Computed values

Formula & Symmetry & System & Method & Remark & Calculated band-gap energy [eV] & measured \\
\hline
orthorhombic CaCu$_{4}$P$_{2}$ & Cmmm, #65 & - & LDA & - & 0.00 & - \\
W3MoO12 & I4mm & at 3 GPa & mTASK & - & 1.10 & - \\
rhombohedral Zr$_{4}$C$_{3}$ & R$\bar{3}$m, #166 & - & r²SCAN & - & 0.00 & - \\
tetragonal BaSrCa$_{2}$Bi$_{2}$O & I4mm, #107 & on the lattice of BaSrCa2Sb2O & SCAN & - & 0.74 & - \\
tetragonal MoWB & P4/mbm, #127 & - & PBEsol & - & 0.00 & - \\
CdAg$_2$GeSSe$_3$ & No. 38 & - & HSE06 & - & 1.05 & - \\
tetragonal AuCuBi$_{2}$O$_{2}$S$_{2}$ & P$\bar{4}$m2, #115 & on the lattice of AgCuBi2O2S2 & GW (G₀W₀@r2SCAN) & - & 0.70 & - \\
orthorhombic bismuth oxysulphide & Pnnm, #58 & +1.5% biaxial strain in the (100) plane, other dimensions held & r2SCANh & - & 1.82 & - \\
hexagonal CaLi$_{2}$Al & P6$_{3}$/mmc, #194 & - & HLE17 & - & 0.00 & - \\
monoclinic C$_{6}$H$_{4}$BClF$_{3}$NO$_{2}$ & C2/c, #15 & - & MS-B86bl & - & 4.14 & - \\
Hf2InN & R-3m & +1% uniaxial strain along [11-20] & r²SCAN & - & 0.00 & - \\
Li4Sr4As3P & Pm & at 3 GPa & r²SCAN & - & 1.39 & - \\
triclinic C$_{4}$H$_{6}$O$_{2}$S$_{2}$ & P$\bar{1}$, #2 & at 1.5 GPa & rVV10 & - & 2.16 & - \\
monoclinic ordered Cd$_{0.5}$Hg$_{0.25}$Zn$_{0.25}$S & Pm, #6 & -3% biaxial strain in the (001) plane & r²SCAN & - & 1.16 & - \\
triclinic HgGaBr$_{4}$ & P$\bar{1}$, #2 & - & GW (G₀W₀@PBE) & - & 4.15 & - \\
BiTiO3 & R-3c & - & PBEsol & - & 0.00 & - \\
RuIr3Co4 & C2/m & spins parallel & SOGGA & - & 0.00 & - \\
tetragonal carbon bisulfide & P4$_{2}$/mnm, #136 & at 2 GPa & B3LYP & - & 3.43 & - \\
BaLa2O2 & I4/mmm & +1% biaxial strain in the (110) plane & r²SCAN & - & 0.00 & - \\
HgZn3SSe3 & Cm & +2.4% biaxial strain in the (001) plane & HSE06 & - & 1.57 & - \\
tetragonal Y$_{5}$NiTe$_{4}$ & I4/m, #87 & - & vdW-DF3-opt2 & - & 0.00 & - \\
tetragonal sodium bismuth disulfide & I4$_{1}$/amd, #141 & - & HSE06@PBE & - & 1.20 & NaBiS2 (alloy, Fm-3m): band gap 1.4 eV (nanostructure, optical absorption) \\
triclinic RbAuS$_{2}$O$_{8}$ & P$\bar{1}$, #2 & - & SOGGA11-X & - & 5.83 & - \\
Ti2Ru2CoCuAl2 & P-4m2 & P-4m2 order with 33% unlike pairs & SOGGA & - & 0.00 & - \\
LiHg2AlSe4 & I-42m & - & HSE06 & - & 1.62 & - \\
trigonal FeCu$_{3}$C$_{6}$N$_{6}$ & P$\bar{3}$1m, #162 & - & HSE06 & doubtful: the run may have ended in a false, metastable or unconverged electronic or spin state & 0.00 & - \\
CaMnIrGe2 & I-4m2 & - & PBEsol & - & 0.00 & - \\
orthorhombic Ba$_{3}$C & Cmme, #67 & on the lattice of Ba3O & HSEsol+SOC & - & 0.00 & - \\
Ti5Ga3 & Cmmm & - & HSE06 & - & 0.00 & - \\
rhombohedral CaTiH$_{6}$ & R$\bar{3}$m, #166 & - & M06-SX & - & 1.62 & - \\
tetragonal AgScF$_{4}$ & P4/mmm, #123 & - & RS-DDH & - & 6.07 & - \\
Ga3SbAs2 & I-4m2 & - & HSE06 & - & 0.90 & - \\